When PbSb4Te7 (space group P-3m1) is calculated with vdW-DF3-opt2, the volume is 32.8 Å³ per atom.
In experiments on Sr3As4 (Fdd2), the volume is 28.30 Å³/atom (diffraction). We ran r²SCAN+rVV10 on Sr3As4 (space group Fdd2) and found that its volume is 28.3 Å³ per atom.
When Pr2Zn2I (space group P-6m2) is calculated with r²SCAN+rVV10, the volume is 27.2 Å³ per atom.
We ran DFT (r2SCAN) on Ba6NpO8 (space group Fm-3m) and found that its volume is 21.6 Å³ per atom.